{"formula": "NaLiH4O2BrI", "sg": "Pm", "xc": "r²SCAN", "remark": "doubtful: the cell and its end members may not have kept one structure", "mixing enthalpy with respect to Pmm2 Li2H4O2BrI and Pmm2 Na2H4O2BrI [meV/atom]": -1.021}
{"formula": "cubic zinc hexafluorotitanate", "sg": "Fm-3m", "xc": "GGA-PBEsol", "remark": "without LO-TO splitting", "highest Γ-point phonon frequency [cm⁻¹]": 668}
{"formula": "K2WO4", "sg": "Fd-3m", "xc": "HSE", "theoretical lowest direct bandgap [eV]": 6.656}
{"formula": "Ag2FeSiS4", "sg": "Fmm2", "xc": "TM", "effective mass of electrons [m_e]": 1.58}
{"formula": "monoclinic CoRhRu2", "sg": "P2/m", "case": "on the lattice of Ru2RhPt", "xc": "DFT-LDA", "total magnetic moment per atom [μB per atom]": 0.01}
{"formula": "Mn4Co4BiSb3", "sg": "P-43m", "xc": "r²SCAN", "remark": "doubtful", "bulk modulus B0 [GPa]": 96}
{"formula": "RbYS2", "sg": "P-3m1", "observed": "RbYS2 (R-3m): volume 26.95 Å³/atom (302 K, diffraction)", "xc": "HSE", "volume [Å^3/atom]": 27.6}
{"formula": "tetragonal MgSSeZn", "sg": "I4_1md", "xc": "GGA-PBEsol", "lowest optical phonon frequency at Γ (imaginary shown as negative) [cm⁻¹]": -60.79}
{"formula": "orthorhombic ordered Hf0.75Ti0.25C", "sg": "Cmmm", "xc": "GGA-PBEsol", "ΔEf [eV/atom]": -0.95}
{"formula": "CTi2", "sg": "P-3m1", "xc": "PET-MAD-S 1.6 (machine-learned potential)", "ΔEf [eV/atom]": -0.80}
{"formula": "trigonal FeV2", "sg": "P-3m1", "xc": "MACE-MPA-0 (machine-learned potential)", "second-order elastic constant C44 [GPa]": 77.60, "Poisson's ratio (Hill)": 0.341, "polycrystalline longitudinal sound velocity [km s⁻¹]": 6.734, "transverse wave speed cT in a polycrystalline solid [km s⁻¹]": 3.311, "Debye temperature from elastic constants [K]": 478.7}
{"formula": "Sc2AsTe", "sg": "R-3m", "xc": "r²SCAN", "lattice parameter along the a axis [Å]": 3.982, "lattice parameter c [Å]": 20.04, "ρ_calc [g cm⁻³]": 5.294, "mean nearest-neighbour (NN) spacing [Å]": 2.777}
{"formula": "tetragonal GaHfSe", "sg": "P4/nmm", "xc": "vdW-DF3-opt2", "volume [Å^3/atom]": 18.6}
{"formula": "tetragonal HgNa2Se2", "sg": "I4/mmm", "case": "+1.6% biaxial strain in the (001) plane, other dimensions held", "xc": "GGA-PBEsol", "ΔE vs. the undeformed cell [meV/atom]": 2.274, "average in-plane stress (σxx + σyy)/2 (tensile > 0) [GPa]": 0.749}
{"formula": "trigonal N4TiW3", "sg": "P3m1", "xc": "PET-OMat-S (machine-learned potential)", "volume [Å^3/atom]": 12.0}
{"formula": "CuAu-ordered CuInS2", "sg": "P-4m2", "xc": "GGA-PBEsol", "modulus of rigidity (Hill average) [GPa]": 26.57, "VRH Young's modulus [GPa]": 71.46, "maximum zone-centre phonon frequency ω_max of the modelled cell [cm⁻¹]": 318.8, "Poisson's ratio (Hill)": 0.345, "polycrystalline longitudinal sound velocity [km s⁻¹]": 4.808, "transverse wave speed cT in a polycrystalline solid [km s⁻¹]": 2.341}
{"formula": "A15 GeTa3", "sg": "Pm-3n", "xc": "GGA-PBEsol", "DOS within ~0.2 eV of EF [states/eV per atom]": 1.089}
{"formula": "SiSn", "sg": "Pnnm", "xc": "revPBE0", "theoretical E_gap [eV]": 1.54}
{"formula": "rhombohedral AlHf2N", "sg": "R-3m", "xc": "BLYP", "DOS within ~0.2 eV of EF [states/eV per atom]": 0.362, "mean Fermi speed [10⁵ m/s]": 4.914}
{"formula": "CSe2", "sg": "Cmce", "case": "at 3 GPa", "xc": "HSE06+D3", "theoretical lowest direct bandgap [eV]": 2.298}
{"formula": "tetragonal ordered Rb0.5Li0.5Cl", "sg": "P4/nmm", "xc": "r²SCAN", "theoretical lowest direct bandgap [eV]": 5.962}
{"formula": "tetragonal ordered In0.8Al0.2Sb", "sg": "I-4m2", "xc": "HSE", "theoretical E_gap [eV]": 0.63}
{"formula": "YCu4Ga2", "sg": "I4/mmm", "case": "on the lattice of YCu4Al2", "xc": "GGA-PBEsol", "DOS within ~0.2 eV of EF [states/eV per atom]": 0.342}
{"formula": "AgPdSn", "sg": "R-3m", "xc": "GGA-PBEsol", "bulk modulus B0 [GPa]": 85}
{"formula": "cubic IrRu7", "sg": "Fm-3m", "case": "on the lattice of IrPt7", "xc": "r²SCAN", "DOS within ~0.2 eV of EF [states/eV per atom]": 1.130}
{"formula": "CsBaBr3", "sg": "R-3c", "xc": "GGA-PBEsol", "volume [Å^3/atom]": 44.6}
{"formula": "Sr2RuHgO6", "sg": "C2/m", "case": "on the lattice of Sr2RuZnO6", "xc": "GGA-PBEsol", "total magnetic moment per atom [μB per atom]": 0.20}
{"formula": "Y4AsBiSb2", "sg": "Cmmm", "xc": "OFR2", "DOS within ~0.2 eV of EF [states/eV per atom]": 0.132}
{"formula": "cubic AuHfMgRu", "sg": "F-43m", "xc": "HSE", "volume [Å^3/atom]": 17.0}
{"formula": "AlGe", "sg": "Cm", "xc": "GGA-PBEsol", "ΔEf [eV/atom]": 0.09}
{"formula": "CdBe5S5Se", "sg": "P3m1", "xc": "r²SCAN+D3(BJ)", "effective mass of electrons [m_e]": 0.85}
{"formula": "orthorhombic CdMg2Se3TeZn", "sg": "Pmm2", "xc": "GGA-PBEsol", "bulk modulus B0 [GPa]": 49}